formula, space group, system, theory, remark, result, observed
VTi15S32, R-3m, -, r2SCANh, the magnetic order is undecided, largest local moment 0.96 μB; saturation magnetic polarisation J_s 0.01 T, -
V4SiC2, Cmcm, -, r2SCAN meta-GGA, -, shear modulus of elasticity 127 GPa; elastic modulus 324 GPa, -
ZnPd9Sb2, P4/mmm, (113)-oriented surface, GGA-PBEsol, -, electron work function 4.84 eV, -
TiPa4Sr7F44, P1, -, r2SCAN meta-GGA, the magnetic order is undecided, net magnetization 0.04 μB/atom, -
iseite (Mo3Mn2O8), -, -, r2SCAN meta-GGA, -, average volume per atom 11.4 Å³/atom, volume 11.50 Å³/atom (diffraction)
Mn2Mg3LaO8, Amm2, -, r2SCAN meta-GGA, the magnetic order is undecided, largest local moment 2.90 μB; saturation magnetic polarisation J_s 0.52 T; abs(P(E_F)) 100 %; E(lowest non-FM order) − E(FM) 1 meV per magnetic atom, -
In9Ni4Ce11, Cmmm, (110)-oriented surface, RPBE, -, E_ad of H using RPBE -0.671 eV; RPBE-calculated adsorption energy E_ads for CO -2.33 eV; relative adsorption energy E_ad(H) − E_ad(CO) at the RPBE level 1.66 eV, -
La5O2NS4, C2/m, -, r2SCAN meta-GGA, -, net magnetization 0.00 μB/atom, -